{"formula": "tetragonal calcium chloride", "xc": "r²SCAN", "temperature of fusion (T_fus) [K]": 957.1, "experiment": "melting point = 1045 K (quoted from Patnaik)"}
{"formula": "In2AlAs2Sb", "sg": "P3m1", "case": "-2.4% (0001) biaxial strain", "xc": "GGA-PBE", "energy relative to the unstrained structure [meV/atom]": 11.29, "mean in-plane stress σ∥ (positive = tensile) [GPa]": -2.609}
{"formula": "RbKAs2F12", "sg": "P-1", "case": "+1.6% (001) biaxial strain", "xc": "GGA-PBEsol", "average volume per atom [Å³/atom]": 16}
{"formula": "In4AsSb3", "sg": "P-4m2", "xc": "GGA-PBE", "average volume per atom [Å³/atom]": 35}
{"formula": "WMoSe6", "sg": "Amm2", "xc": "vdW-DF-cx", "average volume per atom [Å³/atom]": 24}
{"formula": "thallium monosulfide", "sg": "I4/mcm", "xc": "r²SCAN", "remark": "doubtful", "D(E) averaged from about 0.4 eV below to about 0.4 eV above EF [states/eV per atom]": 0.226}
{"formula": "B4AsN3", "sg": "P-43m", "xc": "MACE-MPA-0 (machine-learned potential)", "remark": "without LO-TO splitting", "highest Γ-point phonon frequency [cm^-1]": 826}
{"formula": "Cd2STe", "sg": "P3m1", "xc": "GGA-PBEsol", "unit-cell edge length a [Å]": 4.351, "lattice parameter c [Å]": 7.147, "volumetric mass density [g/cc]": 5.448, "average nearest-neighbour interatomic distance [Å]": 2.600}